Calculations on CaTeF6 (Fm-3m, no. 225) with r²SCAN yield an electron effective mass of 1.16 m_0.
With rVV10, we obtain for Cd2ICl3 (Cm, no. 8) an electron effective mass of 0.30 m_0.
Calculations on Si4GeSn3 (R3m) (+2% biaxial strain in the (0001) plane, other dimensions held) with LDA yield a density of states N(E) averaged over approximately EF ± 0.2 eV of 0.158 states/eV per atom.
Calculations on LiZn2ScSe4 (I-42m, no. 121) (at 1.5 gigapascals) with PBEsol yield a theoretical direct band gap of 2.168 eV.
With r²SCAN, we obtain for Ba3SrCd2S6 (Cm, no. 8) (remark: without LO-TO splitting) a highest optical phonon frequency at Γ of 273 1/cm.
Calculations on YCuIn5 (P4/mmm, no. 123) with SevenNet-l3i5 (machine-learned potential) yield a bulk modulus B of 51 GPa.
With TM, we obtain for AuSn (P6/mmm, no. 191) a density of states N(E) averaged over approximately EF ± 0.2 eV of 0.479 states/eV per atom.
With MS2, we obtain for K2In2As2O (C2/m, no. 12) (remark: doubtful: it includes the strain energy of another functional's geometry) an E_form of -0.79 eV atom⁻¹.
Calculations on HfIr2Zn (P4/mmm, no. 123) with LDA yield a volume of 14.8 Å^3/atom.
Calculations on TiRh (Cmmm, no. 65) with r²SCAN yield an electron-phonon mass enhancement parameter λ of 0.772 and an average distance an electron travels between collisions at room temperature of 3.317 nm.
Calculations on YSc3 (P63/mmc) with HISS yield a density of states N(E) averaged over approximately EF ± 0.2 eV of 1.536 states/eV per atom.
Calculations on Sc4S4TeSe (Imm2, no. 44) with r²SCAN+D3(BJ) yield a mean electronic dielectric constant ε∞ of 4.846 and a static refractive index n(0) averaged over directions of 2.201.
With PBEsol+D3(BJ), we obtain for AgBS2 (C2/c, no. 15) ((001) plane strained biaxially by -1%) a theoretical direct band gap of 1.840 eV.
Calculations on Zn4SSe3 (P3m1) with PBEsol yield a lowest zone-centre optic mode frequency (negative when imaginary) of 43.07 1/cm.
With PBEsol, we obtain for Ca2Rh3P (R-3m, no. 166) an E_form of -0.73 eV atom⁻¹.
Calculations on valentinite (antimony sesquioxide) with LDA yield a volume of 15.9 Å^3/atom. In the lab, it shows a volume of 16.56 Å³/atom (diffraction).